First-principles data

formula	symmetry	measured	functional	result
CdMgV2O7	C2	-	DFT-LDA	density ρ 4.275 g/cm3; β (conventional cell) 103.1 °; average of the 6 shortest interatomic distances from the Mg site 2.078 Å
AlP3N4	P-6m2	-	PBE+D3(BJ)	density ρ 3.200 g/cm3; avg. NN distance r_NN 1.803 Å; unit-cell edge length a 3.112 Å; unit-cell edge length c 10.88 Å; average of the 3 shortest interatomic distances from the P site 1.805 Å
YScGa2N4	P2/m	-	DFT-LDA	density ρ 6.325 g/cm3; avg. NN distance r_NN 2.170 Å; unit-cell edge length a 5.292 Å; lattice constant b 3.170 Å; unit-cell edge length c 5.492 Å; β (conventional cell) 110.2 °
LuW6Sn6	P6/mmm	-	GGA-PBEsol	density ρ 13.26 g/cm3; avg. NN distance r_NN 2.847 Å; unit-cell edge length a 5.548 Å; unit-cell edge length c 9.348 Å; average of the 10 shortest interatomic distances from the W site 2.826 Å
vacancy-ordered double perovskite Cs2WCl6	-	-	GGA-PBEsol	density ρ 4.139 g/cm3; avg. NN distance r_NN 2.643 Å; average of the 6 shortest interatomic distances from the W site 2.366 Å
TaW2O8	Cmmm	-	GGA-PBE	density ρ 8.589 g/cm3; avg. NN distance r_NN 1.950 Å; unit-cell edge length a 6.503 Å; lattice constant b 10.47 Å; unit-cell edge length c 3.841 Å; average of the 6 shortest interatomic distances from the Ta site 1.971 Å
AlCu	P4/mmm	AlCu (η, C2/m): density = 5.31 g/cm³	GGA-PBE	density ρ 5.540 g/cm3; avg. NN distance r_NN 2.627 Å
CdZn5Se6	P3m1	-	DFT-LDA	density ρ 5.631 g/cm3; avg. NN distance r_NN 2.426 Å; unit-cell edge length a 3.971 Å; unit-cell edge length c 19.72 Å; average of the 4 shortest interatomic distances from the Se site 2.445 Å
Ag5PdSn2	Pm	-	GGA-PBEsol	density ρ 10.39 g/cm3; avg. NN distance r_NN 2.858 Å; unit-cell edge length a 5.058 Å; lattice constant b 4.703 Å; unit-cell edge length c 5.935 Å; β (conventional cell) 90.11 °
In4O4TeSe	Cmmm	-	r²SCAN	density ρ 7.120 g/cm3; avg. NN distance r_NN 2.398 Å; unit-cell edge length a 5.414 Å; lattice constant b 11.61 Å; unit-cell edge length c 5.414 Å; average of the 4 shortest interatomic distances from the In site 2.177 Å
TaSnSe4	P-3m1	-	PBE+D3(BJ)	density ρ 7.309 g/cm3; avg. NN distance r_NN 2.655 Å; unit-cell edge length a 3.646 Å; unit-cell edge length c 12.15 Å; average of the 6 shortest interatomic distances from the Ta site 2.631 Å
Sc6BSnSi	P-6	-	GGA-PBEsol	density ρ 4.057 g/cm3; avg. NN distance r_NN 2.678 Å; unit-cell edge length a 7.491 Å; unit-cell edge length c 3.600 Å; average distance from the Sc site to its first coordination shell 2.995 Å
KBa2Ta3O9	P-3m1	-	GGA-PBEsol	density ρ 8.356 g/cm3; avg. NN distance r_NN 2.184 Å; unit-cell edge length a 5.723 Å; unit-cell edge length c 7.012 Å; average of the 6 shortest interatomic distances from the Ta site 2.024 Å
Li2PbGeSe4	I-4	-	GGA-PBEsol	density ρ 4.629 g/cm3; avg. NN distance r_NN 2.499 Å; unit-cell edge length a 6.027 Å; unit-cell edge length c 12.04 Å; average of the 4 shortest interatomic distances from the Li site 2.604 Å
Fe3NiP	Pm-3m	-	GGA-PBEsol	density ρ 6.323 g/cm3; avg. NN distance r_NN 2.205 Å; unit-cell edge length a 4.073 Å; average of the 6 shortest interatomic distances from the P site 2.036 Å
MnBi2S4	R-3m	-	rev-vdW-DF2	density ρ 6.098 g/cm3; avg. NN distance r_NN 2.675 Å; unit-cell edge length a 3.918 Å; unit-cell edge length c 36.94 Å; average of the 3 shortest interatomic distances from the S site 2.668 Å
Hf2ZrGeO8	Amm2	-	DFT-LDA	density ρ 8.586 g/cm3; avg. NN distance r_NN 1.949 Å; unit-cell edge length a 3.539 Å; lattice constant b 6.829 Å; unit-cell edge length c 10.38 Å; average of the 4 shortest interatomic distances from the Ge site 1.892 Å
YGa4N5	Immm	-	GGA-PBE	density ρ 6.678 g/cm3; avg. NN distance r_NN 2.119 Å; unit-cell edge length a 3.094 Å; lattice constant b 4.561 Å; unit-cell edge length c 15.43 Å; average of the 6 shortest interatomic distances from the Ga site 2.194 Å
ordered SrZr0.5Ti0.5O3	I4/m	-	GGA-PBEsol	density ρ 5.370 g/cm3; avg. NN distance r_NN 2.095 Å; unit-cell edge length a 5.607 Å; unit-cell edge length c 8.072 Å; min. NN distance for Ti 1.957 Å
BiPd	P6_3/mmc	density = 11.88 g/cm³ (sobolevskite, X-ray density), a = 4.23, c = 5.69 Å (diffraction)	r²SCAN	density ρ 11.53 g/cm3; avg. NN distance r_NN 2.853 Å; unit-cell edge length a 4.265 Å; unit-cell edge length c 5.768 Å; min. NN distance for Pd 2.853 Å
MoReC2Te2	P2/m	-	DFT-LDA	density ρ 9.166 g/cm3; avg. NN distance r_NN 2.232 Å; unit-cell edge length a 5.556 Å; lattice constant b 3.149 Å; unit-cell edge length c 6.188 Å; β (conventional cell) 110.1 °
YAlO3	R-3c	YAlO3 (perovskite, Pnma): density = 5.35 g/cm³ (from unit-cell volume)	GGA-PBE	density ρ 5.254 g/cm3; avg. NN distance r_NN 1.975 Å; unit-cell edge length a 5.305 Å; unit-cell edge length c 12.75 Å; min. NN distance for Al 1.908 Å
VNb2N3	Immm	-	GGA-PBE	density ρ 7.550 g/cm3; avg. NN distance r_NN 2.138 Å; unit-cell edge length a 3.063 Å; lattice constant b 4.353 Å; unit-cell edge length c 9.199 Å; average of the 6 shortest interatomic distances from the V site 2.124 Å
Hg2STe	P-4m2	-	GGA-PBEsol	density ρ 7.788 g/cm3; avg. NN distance r_NN 2.644 Å; unit-cell edge length a 4.397 Å; unit-cell edge length c 6.186 Å; average of the 4 shortest interatomic distances from the Hg site 2.691 Å
Na3VAs2Cl2	Fmm2	-	GGA-PBE	density ρ 2.379 g/cm3; avg. NN distance r_NN 2.462 Å; unit-cell edge length a 8.465 Å; lattice constant b 9.319 Å; unit-cell edge length c 12.06 Å; average distance from the As site to its first coordination shell 2.236 Å
Ge2PbC3	P3m1	-	rev-vdW-DF2	density ρ 7.459 g/cm3; avg. NN distance r_NN 1.963 Å; unit-cell edge length a 2.997 Å; unit-cell edge length c 11.12 Å; average distance from the Pb site to its first coordination shell 2.441 Å
NiGe	P6_3/mmc	-	GGA-PBE	density ρ 7.658 g/cm3; avg. NN distance r_NN 2.442 Å; unit-cell edge length a 3.650 Å; unit-cell edge length c 4.936 Å; min. NN distance for Ni 2.442 Å
Hf3Mo2Ga3	P6_3/mcm	-	DFT-LDA	density ρ 11.63 g/cm3; avg. NN distance r_NN 2.669 Å; unit-cell edge length a 7.700 Å; unit-cell edge length c 5.208 Å; average of the 8 shortest interatomic distances from the Mo site 2.669 Å
VSnTiSe6	P3m1	-	rev-vdW-DF2	density ρ 5.636 g/cm3; avg. NN distance r_NN 2.601 Å; unit-cell edge length a 3.621 Å; unit-cell edge length c 17.94 Å; average of the 6 shortest interatomic distances from the Ti site 2.578 Å
ReSTe	R3m	-	PBE+D3(BJ)	density ρ 9.853 g/cm3; avg. NN distance r_NN 2.506 Å; unit-cell edge length a 3.208 Å; unit-cell edge length c 19.63 Å; average of the 3 shortest interatomic distances from the Re site 2.351 Å
Rb5AgTe3	P-62m	-	r²SCAN	density ρ 3.442 g/cm3; avg. NN distance r_NN 3.252 Å; unit-cell edge length a 9.816 Å; unit-cell edge length c 5.308 Å; average distance from the Rb site to its first coordination shell 3.685 Å
Mn3AlC	Pm-3m	a = 3.87 Å (cubic, fcc metal sublattice with interstitial C)	GGA-PBE	density ρ 6.168 g/cm3; avg. NN distance r_NN 2.057 Å; unit-cell edge length a 3.800 Å; average of the 2 shortest interatomic distances from the Mn site 1.900 Å